crystal & space group & theory & cell volume per atom [Å^3/atom] & experiment \\
\hline
TiMgSrO$_4$ & I-4 & r2SCANh & 15.0 & - \\
ditantalum boride & I4/mcm & r2SCAN & 13.6 & volume = 13.56 Å³/atom (diffraction) \\